DFT results

[PBE] tetragonal SrBaHf₂O₆ (P4/mmm, tetragonal): mean atomic volume = 15 Å^3/atom
[PET-OMat-S (machine-learned potential)] trigonal Y₃Sc₂AlN₆ (P3m1, trigonal): mean atomic volume = 13 Å^3/atom
[SevenNet-0 (machine-learned potential)] tetragonal Sr₂ZrRuO₆ (I4/m, tetragonal), at 4.5 GPa: mean atomic volume = 13 Å^3/atom
[PBEsol] cubic LaBi₃ (Pm-3m, cubic): mean atomic volume = 30 Å^3/atom
[PBEsol] orthorhombic MnCoPtNi (Pmmm, orthorhombic), under biaxial strain of +3% in the (001) plane: mean atomic volume = 12 Å^3/atom
[CHGNet 0.3.0 (machine-learned potential)] tetragonal SrCo₂P₂ (I4/mmm, tetragonal), under uniaxial strain of -0.8% in the [001] direction: mean atomic volume = 16 Å^3/atom; vs experiment: unstrained SrCo2P2 (I4/mmm): volume = 16.71 Å³/atom (diffraction)
[PBE+U] orthorhombic RbMnNiF₆ (Imma, orthorhombic): mean atomic volume = 16 Å^3/atom
[PET-OMAD-S (machine-learned potential)] V2NbW2C5 (R-3m), at 10 GPa: mean atomic volume = 10 Å^3/atom
[LDA] orthorhombic GeSi₃C₄ (Pmm2, orthorhombic), under biaxial strain of -2% in the (001) plane: mean atomic volume = 10 Å^3/atom
[MACE-MPA-0 (machine-learned potential)] SnGeTe2 (R3m): mean atomic volume = 31 Å^3/atom
[PBEsol] orthorhombic Li₂PbHfSe₄ (Pmm2, orthorhombic), at 1 GPa: mean atomic volume = 22 Å^3/atom
[PBEsol] GaLuO3 (P63/mmc): mean atomic volume = 13 Å^3/atom
[PET-MAD-S 1.6 (machine-learned potential)] antiperovskite Sr3SnO (Pm-3m), -2% uniaxial strain along [110]: mean atomic volume = 27 Å^3/atom
[Tersoff (force field)] 10H-SiC (P3m1, trigonal), at 5 GPa: mean atomic volume = 10 Å^3/atom; vs experiment: SiC (P3m1) at ambient pressure: volume = 10.34 Å³/atom (diffraction)
[GFN1-xTB (tight binding)] cubic Ti (Im-3m, cubic), at 1.5 GPa: mean atomic volume = 18 Å^3/atom; vs experiment: Ti (Im-3m) at ambient pressure: volume = 17.68 Å³/atom (298 K, diffraction)
[MACE-MPA-0 (machine-learned potential)] tetragonal TiTa (I4₁/amd, tetragonal): mean atomic volume = 17 Å^3/atom
[revPBE] rocksalt NaCl, at 1 GPa: mean atomic volume = 24 Å^3/atom; vs experiment: NaCl (Fm-3m) at ambient pressure: volume = 21.99 Å³/atom (293 K, diffraction)
[PET-MAD-S 1.6 (machine-learned potential)] monoclinic AgAlW₂O₈ (P2/c, monoclinic): mean atomic volume = 11 Å^3/atom
[PBE] tetragonal Y₂CoIn₈ (P4/mmm, tetragonal): mean atomic volume = 24 Å^3/atom
[PBEsol] cubic Ba₂ZrTiO₆ (Fm-3m, cubic): mean atomic volume = 14 Å^3/atom
[PBEsol] tetragonal Cd₃SnS₂Te₂ (P4/mmm, tetragonal), at 1 GPa: mean atomic volume = 24 Å^3/atom
[r²SCAN] stannite Cu2CdSnS4 (I-42m): mean atomic volume = 21 Å^3/atom
[GFN1-xTB (tight binding)] Al4PSbAs2 (I-4), +2.4% biaxial strain in the (001) plane: mean atomic volume = 23 Å^3/atom
[MACE-MPA-0 (machine-learned potential)] AgCuIn2 (P3m1): mean atomic volume = 20 Å^3/atom
[PBE+U] cubic MnGa₂O₄ (Fd-3m, cubic): mean atomic volume = 11 Å^3/atom
[r²SCAN] tetragonal KTi₂TaO₆ (P4mm, tetragonal), at 15 GPa (remark: not the ground state): mean atomic volume = 11 Å^3/atom
[rev-vdW-DF2] orthorhombic PtPdSi₂ (Pmc2₁, orthorhombic): mean atomic volume = 15 Å^3/atom
[MACE-MPA-0 (machine-learned potential)] rhombohedral Mg₂SnGeO₆ (R3, rhombohedral): mean atomic volume = 11 Å^3/atom
[LDA] orthorhombic SnSiO₄ (Cmmm, orthorhombic), under biaxial strain of -1.5% in the (001) plane: mean atomic volume = 9 Å^3/atom
[GFN1-xTB (tight binding)] trigonal PbSi₇C₈ (P3m1, trigonal), at 5 GPa: mean atomic volume = 12 Å^3/atom
[PBEsol] hcp Ag: mean atomic volume = 17 Å^3/atom; vs experiment: volume = 17.81 Å³/atom (diffraction)
[PBEsol] Nb8C3N5 (Amm2), +2.25% uniaxial strain along [010]: mean atomic volume = 11 Å^3/atom